DFT results

| formula | symmetry | system | method | remark | result | measured |
|---|---|---|---|---|---|---|
| BiSbSe₂Te | R3m | -1.5% equibiaxial strain in (0001) | PET-OMat-S+D3(BJ) (machine-learned potential) | - | average volume per atom 28.8 Å³/atom | - |
| V₃Si₄As₂ | C222 | - | PBEsol | - | E_f -0.42 eV atom⁻¹ | - |
| ordered W₀.₅Mo₀.₅SSe | P-6m2 | (0001)-plane biaxial strain: -4.5%, cell clamped out of plane | PBE+D3(BJ) | without LO-TO splitting | highest optical phonon frequency at Γ 446 cm-1 | - |
| ordered HgS₀.₈Se₀.₂ | Immm | - | PET-MAD-S 1.6 (machine-learned potential) | - | average volume per atom 21.8 Å³/atom | - |
| gold monosulfide | P6₃mc | - | PBE | - | average volume per atom 22.7 Å³/atom | - |
| Y₂MnSe₄ | Fd-3m | - | PBE | - | E_f -1.48 eV atom⁻¹ | - |
| NbZr₂SiO₈ | P-4m2 | - | PBE | - | E_f -2.69 eV atom⁻¹ | - |
| Ni₃Cu₃InBi | Pm | +0.5% equibiaxial strain in (001) | PBEsol | - | lattice constant a 4.921 Å; lattice constant b 4.242 Å; lattice constant c 5.260 Å; ρ 10.44 g/cm³; average distance from each atom to its closest neighbor 2.548 Å; shortest In–neighbor distance in the first coordination shell 2.624 Å | - |
| AuCuO4F2 | - | sheet | LDA+U | - | ionization potential 7.45 eV | - |
| β-platinic oxide | - | +2.4% equibiaxial strain in (001) | r2SCAN | without LO-TO splitting | highest optical phonon frequency at Γ 670 cm-1 | unstrained PtO2 (α, P-3m1): highest zone-centre phonon 560 cm⁻¹ (Eg, highest of Raman-active modes only, Raman scattering) |
| CO2 | P6222 | - | PET-OMat-S (machine-learned potential) | - | average volume per atom 8.3 Å³/atom | CO2 (Pa-3): volume 14.82 Å³/atom (150 K, diffraction) |
| carborundum | Amm2 | +3% equibiaxial strain in (001) | Tersoff (force field) | - | lowest zone-center optical phonon frequency (negative if imaginary) 273.8 cm-1 | - |
| silicon(IV) oxide | P1 | (001)-plane biaxial strain: -3.6%, cell clamped out of plane | PET-MAD-S 1.6 (machine-learned potential) | - | energy relative to the unstrained structure 14.59 meV/atom; ⟨σ_∥⟩ (tension positive) -3.414 GPa | - |
| GaSbTe₃ | - | two-dimensional crystal | HSE06 | doubtful: this k-mesh is coarse for a metal | vacuum work function 5.11 eV | - |
| RuCu2 | Fm-3m | - | LAK | - | total magnetic moment per atom 0.68 μB/atom | - |
| ordered CsPbBr₁.₅I₁.₅ | Pmmm | - | HSE06@PBE | - | calculated band gap 1.64 eV | CsPbBr1.5I1.5 (alloy, Pnma): band gap 2.17 eV (film, 295 K, optical absorption) |